First-principles data

When TiGeSi2O8 (space group P3m1) (P = 10 GPa) is calculated with DFT-r2SCAN, the hole mass (harmonic mean over directions) is 1.798 m_e.
When lutetium iridium cobalt carbide (Lu2IrCoC2) (space group Pmmm) is calculated with MACE-MPA-0 (machine-learned potential), the volume is 14.9 Å³/atom.
When scandium ruthenium nitride (Sc5RuN6) (space group P-3m1) is calculated with DFT (LDA), the density of states within about 0.4 eV of the Fermi level is 0.284 states/eV per atom.
When ferroelectric orthorhombic HfO2 (shear strain of +1.5% between the [100] and [010] directions) is calculated with DFT-PBE, the mean electron effective mass is 1.94 m_e.
When LaScSb2O6 (space group R3m) is calculated with DFT-PBE, the lowest optical phonon at the zone centre (negative if imaginary) is 34.69 cm⁻¹, the mean electronic relative permittivity is 4.110, the long-wavelength refractive index (mean over directions) is 2.027 and the birefringence (extraordinary less ordinary index) is -0.094.
When BaSrHfGeO6 (space group F-43m) is calculated with DFT-PBE (remark: doubtful), the hole mass (harmonic mean over directions) is 1.153 m_e.
When B2 AlCo is calculated with PBE+SOC, the density of states within about 0.2 eV of the Fermi level is 0.424 states/eV per atom.
When barium zirconium tin oxide (Ba4ZrSn3O12) (space group Im-3m) is calculated with rigid-ion Morse (force field), the shear modulus (Hill average) is 94.88 GPa, the Young's modulus (Hill average) is 237.6 GPa, the elastic constant C11 is 289.2 GPa, the elastic constant C12 is 95.17 GPa, the elastic constant C44 is 93.49 GPa and the Poisson's ratio (Hill average) is 0.252.
We ran DFT-PBE on CrRh3 intermetallic (space group Pm-3m) and found that its density of states within about 0.2 eV of the Fermi level is 0.996 states/eV per atom, its mean Fermi velocity is 4.560 10⁵ m/s, its spin polarisation near the Fermi level is 35.60 % and its largest spin moment on one atom is 1.817 μB.
When cubic perovskite SrTiO3 (uniaxial strain ∥ [111]: +1.5%) is calculated with DFT-HSE06 (remark: doubtful: it includes the strain energy of another functional's geometry), the energy relative to the unstrained cell is -0.882 meV/atom.
When titanium niobium vanadium nitride (Ti2NbVN4) (space group C2/m) (biaxially strained by +1.6% in the (100) plane) is calculated with DFT-r2SCAN, the volume is 9.8 Å³/atom.
We ran PW91 on FeGe2 (space group Fmmm) (+2% biaxial strain in the (110) plane) (remark: doubtful: the run may have ended in a false, metastable or unconverged electronic or spin state) and found that its density of states within about 0.4 eV of the Fermi level is 0.489 states/eV per atom and its largest spin moment on one atom is 1.349 μB. Experiment gives unstrained FeGe2 (I4/mcm) an ordered moment of 1.2 μB (for Fe).
When gadolinium titanium nitride (Gd2TiN3) (space group Immm) is calculated with DFT-PBEsol, the lattice constant a is 3.260 Å, the lattice constant b is 4.716 Å, the lattice constant c is 9.999 Å, the density is 8.737 g/cm³, the mean distance to the nearest neighbour is 2.255 Å and the shortest distance from Ti to its first shell of neighbours is 2.180 Å.
We ran DFT-PBE on CdAl2GeO6 (space group R3) (+0.75% shear strain between [1-100] and [11-20]) and found that its energy relative to the unstrained cell is 0.173 meV/atom and its shear stress is 0.738 GPa.
When bismuth telluride (Bi2Te3) (space group R-3m) (biaxially strained by -1.6% in the (0001) plane) is calculated with PET-OMAD-S+D3(BJ) (machine-learned potential), the energy relative to the unstrained cell is 2.450 meV/atom and the mean in-plane stress, positive in tension is -0.824 GPa.
We ran PET-OMAD-S (machine-learned potential) on platinum nickel silicide (PtNiSi2) (space group Pmc21) (uniaxial strain ∥ [001]: -1.5%) and found that its energy relative to the unstrained cell is 1.743 meV/atom and its uniaxial stress, positive in tension is -2.682 GPa.